First-principles data

- In₂Ni₂Co in P3m1: PET-OMat-S (machine-learned potential) lowest ω_opt(Γ) (< 0 if imaginary) 104.8 1/cm
- SiGe4C in P3m1, at 6 GPa: GFN1-xTB (tight binding) (remark: without LO-TO splitting) ω_max(Γ) 561 1/cm
- AlB₄Sb₅ in R3m: PET-OMat-S (machine-learned potential) bulk modulus 80 GPa
- RhIr₂ScB₂ in Cmmm: LDA electronic density of states near the Fermi level (within about 0.2 eV) 0.465 states/eV per atom
- ZnRbKSe₂ in Ima2: HSE06 volumetric mass density 3.674 g/cc, average nearest-neighbor distance 2.873 Å, unit cell dimension a 6.553 Å, b 13.48 Å, lattice constant c 7.120 Å, mean K–neighbor distance (8 nearest neighbors) 3.470 Å
- Al₃In₂As₃Sb₂ in Imm2: r2SCAN volume 27.5 A^3/atom
- RuCo2Al3 in P4/mmm: PET-OMAD-S (machine-learned potential) (remark: without LO-TO splitting) ω_max(Γ) 401 1/cm
- rhombohedral CsGeCl₃ in R3m: PBEsol (remark: without LO-TO splitting) ω_max(Γ) 168 1/cm; vs observed: highest zone-centre phonon = 237 cm⁻¹ (powder, unpolarised Raman)
- Al₂NiPt in I4̄m2: TPSS (remark: doubtful: it includes the strain energy of another functional's geometry) relative energy vs. the Fm3̄m polymorph 49.45 meV atom⁻¹
- LiNa₅O₆ in R32: HSE06 (remark: doubtful: the cell and its end members may not have kept one structure) ΔH_mix relative to LiO (P6̄m2) and NaO (P6̄m2) 70.56 meV atom⁻¹
- VAlGe in P4/nmm: r2SCAN+D3(BJ)-ATM formation energy -0.28 eV atom⁻¹
- NbRh3 in Pm-3m, -3% biaxial strain in the (111) plane, other dimensions held: PET-OMat-S (machine-learned potential) strain energy 55.23 meV atom⁻¹, mean in-plane normal stress in the tension-positive convention -21.86 GPa
- Ti4AlC2Se in P-6m2, on the lattice of Ti4GaC2Se: HSE06 electronic density of states near the Fermi level (within about 0.2 eV) 0.178 states/eV per atom
- Pb₂Rb₂S₃ in C2/m: r2SCAN+SOC formation energy -0.86 eV atom⁻¹
- AlFeBiLaO₆ in R3: PBEsol (remark: not the ground state; without LO-TO splitting) ω_max(Γ) 688 1/cm
- InYO₃ in R3c: MACE-MPA-0 (machine-learned potential) bulk modulus 145 GPa
- ScTiAl4 in F-43m, on the lattice of ScHfAl4: r2SCAN electronic density of states near the Fermi level (within about 0.2 eV) 0.470 states/eV per atom
- Al₇AuBa₂ in P4̄m2: AM05 (remark: doubtful: it includes the strain energy of another functional's geometry) formation energy -0.28 eV atom⁻¹
- Sn₂NbZrSb₂ in P4mm: HSE06 c33 237.9 GPa, c44 58.17 GPa, Poisson's ratio (Hill) 0.232, longitudinal sound velocity v_l (polycrystalline) 4.979 km s⁻¹, transverse wave speed c_T in a polycrystalline solid 2.940 km s⁻¹, Debye temperature from elastic constants 343.2 K
- AsBi₃P₂ in Cm: r2SCAN+D3(BJ) formation energy 0.10 eV atom⁻¹
- L12 MgPt₃: MACE-MPA-0 (machine-learned potential) (remark: without LO-TO splitting) ω_max(Γ) 245 1/cm
- PdIrSi₂ in Pmn2₁: PBEsol electrical resistivity at 300 K 52.8 micro-ohm cm
- Al₄Sr in I4/mmm: HSE12 volume 22.0 A^3/atom
- ordered Ga₀.₂Al₀.₈Sb in I4̄m2: TASK electron effective mass 0.21 m_e